DFT results

## B2 CuSc (space group Pm-3m, #221)
DFT (PBEsol) results
remark: without LO-TO splitting
ω_max(Γ): 194 cm-1

## ordered Rb2S0.5Se0.5 (space group P4/mmm, #123), -0.5% biaxial strain in the (001) plane
DFT (PBEsol) results
remark: without LO-TO splitting
ω_max(Γ): 159 cm-1

## MgZn2S3 (magnesium zinc sulfide) (space group P3m1, #156), on the lattice of MgCd2S3
hybrid DFT (HSE06) results
remark: without LO-TO splitting
ω_max(Γ): 332 cm-1

## Sn2TaSe4Te2 (space group C2/m), -0.5% biaxial strain in the (001) plane
r²SCAN+D3(BJ) results
remark: without LO-TO splitting
ω_max(Γ): 218 cm-1

## TiRu2 intermetallic (space group P-6m2, #187)
PET-OMAD-S (machine-learned potential) results
remark: without LO-TO splitting
ω_max(Γ): 258 cm-1

## CdZnSeTe (space group P3m1), -1.5% biaxial strain in the (0001) plane
DFT (r2SCAN) results
remark: without LO-TO splitting
ω_max(Γ): 224 cm-1

## Sr2Zn2BiSbF2 (space group P4mm)
PET-MAD-S 1.6 (machine-learned potential) results
remark: without LO-TO splitting
ω_max(Γ): 260 cm-1

## V2MoCu intermetallic (space group P4/mmm, #123)
DFT (PBEsol) results
remark: without LO-TO splitting
ω_max(Γ): 293 cm-1

## SnCdLi2SeSTe2 (space group Cm, #8)
PET-MAD-S 1.6 (machine-learned potential) results
remark: without LO-TO splitting
ω_max(Γ): 375 cm-1

## Cu3AsSe4 (space group I-42m, #121), +1.6% uniaxial strain along [001], other dimensions held
DFT (PBEsol) results
remark: without LO-TO splitting
ω_max(Γ): 218 cm-1

## SrRu2O6 (strontium ruthenium oxide) (space group P-31m, #162), -3% biaxial strain in the (0001) plane
DFT (PBEsol) results
remark: without LO-TO splitting
ω_max(Γ): 638 cm-1
expt.: unstrained SrRu2O6 (layered hexagonal, Ru honeycomb, P-31m): highest zone-centre phonon = 632.5 cm⁻¹ (powder, 300 K, polarized Raman)

## K4Be4AsP3 (space group Imm2)
SOGGA11 results
remark: without LO-TO splitting
ω_max(Γ): 601 cm-1

## Ca3Cu2Zn2P4 (space group P-3m1)
PET-OMat-S (machine-learned potential) results
remark: without LO-TO splitting
ω_max(Γ): 302 cm-1

## H2HgNCl (space group Pmma, #51), -1% uniaxial strain along [010]
DFT-LDA results
remark: without LO-TO splitting
ω_max(Γ): 3118 cm-1

## Ta4FeCo intermetallic (space group I422, #97), +1.5% shear strain between [110] and [001]
DFT (PBEsol) results
remark: without LO-TO splitting
ω_max(Γ): 314 cm-1

## CaC2N2Se2 (space group C2/c, #15), +2.4% uniaxial strain along [010]
DFT (r2SCAN) results
remark: without LO-TO splitting
ω_max(Γ): 2072 cm-1